DFT results

Task: estimate the PET-OMat-S (machine-learned potential) result for D022 NbPd3 (biaxially strained by +2.4% in the (100) plane).
Answer: strain energy 11.56 meV per atom and average in-plane stress (tensile positive) 4.742 GPa

Task: estimate the PET-MAD-S 1.6 (machine-learned potential) result for Ga4AlBi5 in I-4.
Answer: volume 32.2 Å³/atom

Q: What does PET-OMAD-S (machine-learned potential) give for TaW3 in Cmmm?
A: The polycrystalline shear modulus in the Voigt-Reuss-Hill approximation is 97.64 GPa, the Young's modulus E in the Hill approximation is 260.6 GPa, the Poisson's ratio from the Hill-averaged bulk and shear moduli is 0.334, the longitudinal acoustic velocity (polycrystalline average) is 4.561 km s⁻¹, the S-wave velocity of the polycrystalline material is 2.275 km s⁻¹ and the θD from elastic constants is 300.9 K.

Task: estimate the DFT-PBEsol result for Ba2Ag2PBi in P-6m2.
Answer: lowest optical-branch frequency at the BZ center (negative for an imaginary mode) 30.54 cm^-1

Task: estimate the DFT-PBEsol result for B6CoFe2Ni3 in Amm2 (biaxially strained by -0.75% in the (010) plane).
Answer: DOS within ~0.4 eV of EF 0.489 states/eV per atom, electron spin polarization in an energy window around EF -11.76 %, largest atomic spin magnetic moment 1.013 μB, strain energy 1.093 meV per atom and average in-plane stress (tensile positive) -3.010 GPa

Q: What does PBE0@PBE give for SiGe3N4O2 in P1 (+1.6% uniaxial strain along [010])?
A: The computed direct gap Eg,dir is 5.251 eV.

Task: estimate the DFT-PBE result for AgCu4Al5 in C2/m (+2.4% uniaxial strain along [010]).
Answer: computed band gap Eg 0.00 eV

Q: What does DFT-PBE give for a 2D slab of Bi2GeTe4 (+2% in-plane biaxial strain)?
A: The E_vac − E_CBM is 4.44 eV.

Q: What does RPBE give for AlCeCu3Ga in P2/m (biaxially strained by +2.4% in the (010) plane) (remark: doubtful)?
A: The DOS within ~0.2 eV of EF is 1.008 states/eV per atom.

Q: What does DFT (r2SCAN) give for Al3CuNiRh in Cmcm?
A: The computed band gap Eg is 0.00 eV.

Q: What does HSE06@PBE give for a 2D slab of BiSbTe3?
A: The ionisation energy is 5.32 eV.

Task: estimate the PET-OMat-S (machine-learned potential) result for Na2O6SnW in R-3.
Answer: bulk modulus B 137 GPa

Task: estimate the DFT-PBEsol result for VFe2Co in P4/mmm (-0.75% uniaxial strain along [100]) (remark: doubtful).
Answer: magnetic moment 1.08 μ_B/atom

Q: What does DFT-PBE give for Ag2ZnO2 in P21/c (+1% biaxial strain in the (100) plane)?
A: The volume is 15.1 Å³/atom.

In experiments on Sb (Pm-3m), the volume is 31.55 Å³/atom (diffraction).
Q: What does DFT (r2SCAN) give for simple cubic antimony?
A: The volume is 29.4 Å³/atom.

Measurements on BiNbO4 (P-1) find an optical gap of 3.36 eV (at an unstated temperature, by diffuse reflectance, on a polycrystal).
Task: estimate the DFT (r2SCAN) result for bismuth niobate in P-4m2.
Answer: computed direct gap Eg,dir 1.191 eV